Simulation summary

1. HfMn3Mg8 (space group P3m1, trigonal): MACE-MPA-0 (machine-learned potential) (remark: without LO-TO splitting) highest Γ-point phonon frequency 386 cm-1
2. KrF3 (space group P2_1/c, monoclinic): rVV10 (remark: without LO-TO splitting) highest Γ-point phonon frequency 549 cm-1
3. C18H12N2O2 (space group C2, monoclinic): r2SCAN+D3(BJ) (remark: without LO-TO splitting) highest Γ-point phonon frequency 3240 cm-1
4. Si (space group C2/m, monoclinic), +3.6% (010) biaxial strain, out-of-plane dimension fixed: Stillinger-Weber (force field) (remark: without LO-TO splitting) highest Γ-point phonon frequency 558 cm-1; vs measured: unstrained Si (diamond cubic, Fd-3m): highest zone-centre phonon = 520.4 cm⁻¹ (Raman spectroscopy)
5. CrMnAl (space group I4mm, tetragonal): MACE-MPA-0 (machine-learned potential) (remark: without LO-TO splitting) highest Γ-point phonon frequency 320 cm-1
6. Ti4AlGeC2 (space group P-6m2, hexagonal): PET-OMat-S (machine-learned potential) (remark: without LO-TO splitting) highest Γ-point phonon frequency 639 cm-1
7. ZrPtAu7 (space group Imm2): PBEsol (remark: without LO-TO splitting) highest Γ-point phonon frequency 182 cm-1
8. Hf5Pd2 (space group I4/mmm): PET-OMat-S (machine-learned potential) (remark: without LO-TO splitting) highest Γ-point phonon frequency 156 cm-1
9. LaSr3Pd (space group I4mm, tetragonal): PET-MAD-S 1.6 (machine-learned potential) (remark: without LO-TO splitting) highest Γ-point phonon frequency 146 cm-1
10. Ag3TlHfS4 (space group P-43m, cubic): BEEF-vdW (remark: without LO-TO splitting) highest Γ-point phonon frequency 373 cm-1
11. In2Si4O11 (space group P-1, triclinic): MACE-MPA-0+D3(BJ) (machine-learned potential) (remark: without LO-TO splitting) highest Γ-point phonon frequency 1010 cm-1
12. Ta2Pd (space group I4/mcm): EAM (force field) (remark: without LO-TO splitting) highest Γ-point phonon frequency 253 cm-1